With r2SCAN+rVV10, we obtain for YCr2As3 (P2_1/m) an atomic volume of 19 Å³ per atom.
With r2SCAN+U, we obtain for Ba2VO4 (P21/c) an atomic volume of 17 Å³ per atom.
With DFT (r2SCAN), we obtain for NiAl2 (Fm-3m) an atomic volume of 15 Å³ per atom.
With DFT (r2SCAN), we obtain for Au2AgGa (Pmc2_1) an atomic volume of 18 Å³ per atom.
Calculations on MgAl2RuO6 (R-3) with DFT (r2SCAN) yield an atomic volume of 9 Å³ per atom.
With DFT (r2SCAN), we obtain for Re6RhB (P-6m2) an atomic volume of 14 Å³ per atom.
Calculations on Co2Ni6Cu2H5 (P-3m1) with DFT (PBEsol) yield an atomic volume of 8 Å³ per atom.
With r2SCAN+rVV10, we obtain for Cu2Ni4Se5 (P6_3/mmc) an atomic volume of 16 Å³ per atom.
With r2SCAN+rVV10, we obtain for Zn3NiS5 (P-6m2) an atomic volume of 18 Å³ per atom.
With DFT (r2SCAN), we obtain for CuSi2 (Cmcm) an atomic volume of 17 Å³ per atom.
Calculations on Bi2PtO6 (P-31c) with r2SCAN+rVV10 yield an atomic volume of 14 Å³ per atom.
Calculations on Sn2RuSe6 (R-3) with r2SCAN+rVV10 yield an atomic volume of 25 Å³ per atom.
With DFT (r2SCAN), we obtain for Li3Ti3SbTe4 (R3m) an atomic volume of 23 Å³ per atom.
Calculations on LiAl(CN2)2 (Pbcn) with DFT (r2SCAN) yield an atomic volume of 10 Å³ per atom.
Calculations on SrAl3Ge2 (P4/nmm) with DFT (r2SCAN) yield an atomic volume of 21 Å³ per atom.
With DFT (r2SCAN), we obtain for Ag2AlBO4 (Pca2_1) an atomic volume of 11 Å³ per atom.
Calculations on Ca5Ni9 (R3m) with DFT (r2SCAN) yield an atomic volume of 16 Å³ per atom.
Calculations on VTlH (Pmmn) with DFT (r2SCAN) yield an atomic volume of 15 Å³ per atom.
With r2SCAN+rVV10, we obtain for TeS2 (P-3m1) an atomic volume of 25 Å³ per atom.
Calculations on MgVMo3N6 (P-6c2) with DFT (PBEsol) yield an atomic volume of 10 Å³ per atom.
Calculations on trippkeite copper(II) metaarsenite with HSE06+D3 yield an atomic volume of 14 Å³ per atom. When it is measured, the volume is 14.65 Å³/atom (diffraction).
Calculations on Cs2Au2Sn (I4_1/amd) with DFT (r2SCAN) yield an atomic volume of 38 Å³ per atom.
Calculations on TaZn (P4/nmm) with DFT (r2SCAN) yield an atomic volume of 16 Å³ per atom.
With DFT (r2SCAN), we obtain for Li4TaO4 (I4/m) an atomic volume of 11 Å³ per atom.